Calculated properties

According to DFT (r2SCAN), hcp Co (-1% strain applied along the [1-100] axis) has a density of electronic states g(E) within roughly 0.2 eV on either side of the Fermi level of 0.775 states/eV per atom, a degree of spin polarisation around E_F of -67.86 %, a largest on-site spin moment of 1.824 Bohr magnetons, an energy difference ΔE with respect to the unstrained lattice of 0.619 meV atom⁻¹ and a uniaxial stress (+ tensile, − compressive) of -1.948 GPa. In experiments on unstrained Co (P63/mmc), the ordered moment is 1.71 μB (powder, for Co).
According to r2SCAN+rVV10, SrFe2SiP (space group I4mm) has a density of electronic states g(E) within roughly 0.2 eV on either side of the Fermi level of 0.674 states/eV per atom.